When Sn₂Ag₅Zr (Pmm2, No. 25) ((100) biaxial strain, ε = -2%) is calculated with PET-OMAD-S (machine-learned potential) (remark: doubtful: it relaxed to a cell whose proportions differ from the given one's by over 8%), the mean atomic volume is 18.4 Å3/atom.

We ran DFT (PBE) on BiTiBaNaO₆ (F4̄3m, No. 216) (P = 12 GPa) and found that its mean atomic volume is 12.7 Å3/atom.

We ran RPBE on BaCa2PbSe (P4/mmm) and found that its density of electronic states g(E) within roughly 0.2 eV on either side of the Fermi level is 0.243 states/eV per atom, its G_Hill is 15.41 GPa, its isotropic Young's modulus in the Voigt–Reuss–Hill (VRH) scheme is 38.42 GPa, its second-order elastic constant C11 is 61.65 GPa, its second-order elastic constant C12 is 11.45 GPa and its second-order elastic constant C13 is 4.88 GPa.

We ran DFT (PBE) on Y4AsO4Cl (P2/m) (+1% uniaxial strain along [010], other dimensions held) (remark: doubtful) and found that its hole effective mass mh* harmonically averaged over directions is 0.741 m₀.

When V₂AgLiO₄ (P2/m, No. 10) is calculated with DFT (PBE), the mean atomic volume is 11.9 Å3/atom.

When NiAs-type molybdenum mononitride (P6₃/mmc, No. 194) is calculated with DFT (PBEsol), the a-axis lattice constant is 2.830 Å, the lattice parameter c is 5.630 Å, the ρ_calc is 9.354 g/cm3 and the mean nearest-neighbour distance is 2.156 Å. Experimentally, MoN (hexagonal) has a density of 9.18 g/cm³ (theoretical (full) density).

When SnSi₇Ge₈ (P4̄m2, No. 115) (P = 2 GPa) is calculated with PBE0@PBE, the calculated band gap Eg is 1.37 eV.

We ran SevenNet-0 (machine-learned potential) on Hg₅Se₂Te₃ (C2, No. 5) ((001) biaxial strain, ε = +1.5%) and found that its E_strained − E_unstrained is 1.575 meV per atom and its mean in-plane stress (negative in compression) is 0.491 GPa.

When TiZrBiKO₆ (Cm, No. 8) is calculated with MACE-MPA-0 (machine-learned potential), the compression modulus is 62 GPa.

We ran DFT (LDA) on a sheet of VAsCl (keeping the VAsBr lattice) and found that its density of electronic states g(E) within roughly 0.2 eV on either side of the Fermi level is 1.039 states/eV per atom, its spin polarization near the Fermi level is 89.36 % and its maximum local spin moment is 0.862 μ_B.

When Cr₂SbCl (R3̄m, No. 166) is calculated with DFT (PBEsol), the ρ_calc is 5.388 g/cm3, the mean nearest-neighbour distance is 2.714 Å, the a-axis lattice constant is 3.773 Å, the lattice parameter c is 19.59 Å and the average distance from the Cr site to its 6 nearest neighbors is 2.722 Å.

When CrB-type strontium monosilicide is calculated with DFT (PBEsol), the lowest q = 0 optical phonon frequency ν_opt (minus sign if imaginary) is 110.1 cm⁻¹.

We ran MACE-MPA-0 (machine-learned potential) on Nb₃TaCB₃ (R3m, No. 160) and found that its mean atomic volume is 12.0 Å3/atom.

We ran PET-OMat-S (machine-learned potential) on Cd₂PbTe₃ (P3m1, No. 156) (remark: without LO-TO splitting) and found that its highest Γ-point phonon frequency is 135 cm⁻¹.

When Zn₂MgO₃ (P3m1, No. 156) (P3m1-type order, 17% pairs of dissimilar atoms) is calculated with SevenNet-l3i5 (machine-learned potential), the relative energy E_rel (reference: P63mc ordering) is 2.500 meV per atom.

We ran LAK on cubic perovskite lanthanum titanium trioxide and found that its calculated band gap Eg is 0.00 eV. Experiment gives LaTiO3 (Pnma) a band gap of 0.2 eV (300 K, optical conductivity).